Simulation summary

Q: What does SevenNet-l3i5 (machine-learned potential) give for zinc aluminum tin oxide (ZnAl<sub>2</sub>SnO<sub>6</sub>) in No. 146 (R3 order with 46% unlike pairs)?
A: The configurational energy relative to the ordered R3 structure containing 100% unlike pairs is -22.44 meV atom⁻¹.

Q: What does SOGGA give for rubidium potassium silver arsenide (RbKAgAs) in No. 11?
A: The hole effective mass (harmonic mean over directions) is 2.168 m_e.

Q: What does SevenNet-l3i5 (machine-learned potential) give for manganese rhodium phosphide (MnRhP) in No. 189?
A: The bulk modulus is 197 GPa.
In the lab, it shows a bulk modulus of 213.5 GPa (high-pressure X-ray diffraction).

Task: estimate the r2SCAN result for intermetallic VIr<sub>4</sub>Ni<sub>3</sub> in No. 139.
Answer: a 3.786 angstrom, lattice constant c 14.16 angstrom, density 16.29 g/cm3 and ⟨d<sub>NN</sub>⟩ 2.563 angstrom